[LDA] Ag2Al2STe3 [No. 5]: energy of formation = -0.39 eV/atom
[LDA] BaSrCu2Ge6 [Amm2]: volume = 19.5 Å³/atom
[rev-vdW-DF2] TaMoB [No. 63], (001) surface plane, slab thickness = 4.7 Å (remark: doubtful: it includes the strain energy of another functional's geometry): surface energy = 3.83 J/m2
[rev-vdW-DF2] TlCuSe [No. 129], neutral F in an interstitial position, 24-site supercell: calculated widest gap near the Fermi level = 0.293 eV, calculated gap between filled and empty levels = 0.000 eV; vs lab value: TlCuSe (P4/nmm): band gap = 0.56 eV (polycrystal, doped, Arrhenius fit of Hall carrier density)